MACE-MPA-0 (machine-learned potential) predicts that orthorhombic Zr<sub>2</sub>CSi (Pmmn, orthorhombic) has a mean atomic volume of 16.0 Å³/atom.
PBEsol+D3 predicts that orthorhombic HgCdSe<sub>2</sub> (Pmn2<sub>1</sub>, orthorhombic) (remark: doubtful: this method may have relaxed the cell to another structure than the given one) has a mean atomic volume of 26.7 Å³/atom.
MACE-MPA-0 (machine-learned potential) gives tetragonal SnSiC<sub>2</sub> (P-4m2, tetragonal) (+2.4% (001) biaxial strain) a mean atomic volume of 13.6 Å³/atom.
SevenNet-l3i5+D3(BJ) (machine-learned potential) predicts that rhombohedral Al<sub>2</sub>YLaO<sub>6</sub> (R32, rhombohedral) (uniaxial strain ε = -1% along [0001]) has a mean atomic volume of 10.5 Å³/atom.
DFT (r2SCAN) gives orthorhombic MgCo<sub>2</sub>O<sub>4</sub> (magnesium cobaltite) (Pmmn, orthorhombic) a mean atomic volume of 9.5 Å³/atom.
DFT-PBEsol predicts that orthorhombic Ag<sub>5</sub>PS<sub>4</sub>Cl<sub>2</sub> (Amm2, orthorhombic) has a mean atomic volume of 20.5 Å³/atom. In the lab, it shows a volume of 21.53 Å³/atom (diffraction).
MACE-MPA-0 (machine-learned potential) predicts that tetragonal potassium hexabromostannate (+2.4% (001) biaxial strain) has a mean atomic volume of 37.5 Å³/atom.
PET-OMAD-S (machine-learned potential) predicts that tetragonal Ag<sub>2</sub>NaSbS<sub>4</sub> (I-42m, tetragonal) has a mean atomic volume of 24.5 Å³/atom.
DFT (LDA) predicts that tetragonal RuCePO (P4/nmm, tetragonal) (at p = 10 GPa) has a mean atomic volume of 14.3 Å³/atom.
DFT-PBEsol predicts that tetragonal Au<sub>5</sub>Cu<sub>3</sub> (I4/mmm, tetragonal) (uniaxial strain ε = -2.4% along [110]) has a mean atomic volume of 15.0 Å³/atom.
PET-OMAD-S (machine-learned potential) gives monoclinic Al<sub>4</sub>PAs<sub>3</sub> (Cm, monoclinic) (Cm ordering, 42% unlike pairs) a mean atomic volume of 22.2 Å³/atom.
DFT (r2SCAN) predicts that monoclinic CaCdMg<sub>2</sub>Se<sub>4</sub> (Cm, monoclinic) (+3% (001) biaxial strain) has a mean atomic volume of 29.6 Å³/atom.
MACE-MPA-0+D3(BJ) (machine-learned potential) predicts that rhombohedral SnSb<sub>2</sub>O<sub>6</sub> (R3, rhombohedral) has a mean atomic volume of 15.0 Å³/atom.
DFT-PBEsol predicts that rhombohedral Al<sub>4</sub>NiPt<sub>3</sub> (R3, rhombohedral) (+0.5% (0001) biaxial strain) has a mean atomic volume of 14.0 Å³/atom.
DFT-PBEsol gives 2H-gallium phosphide (uniaxial strain ε = -1.6% along [0001]) a mean atomic volume of 19.9 Å³/atom. Experiment gives unstrained GaP (F-43m) a volume of 20.24 Å³/atom (diffraction).
DFT-PBEsol predicts that CdSi2 (R-3m) has a mean atomic volume of 19.6 Å³/atom.